formula & space group & case & functional & atomic volume [Å3/atom] & measured \\
\hline
Cs2AcLaSe2S2 & P2/m & - & r2SCAN+SOC & 36.0 & - \\
BeTe2Zn & R3m & +3% biaxial strain in the (0001) plane & LDA & 25.2 & - \\
delafossite CuGaO2 & R-3m & at 2.5 GPa & PBEsol+D3 & 10.7 & CuGaO2 (R-3m) at ambient pressure: volume 11.32 Å³/atom (diffraction) \\
In2B2P3As & R3m & - & PBEsol & 18.2 & - \\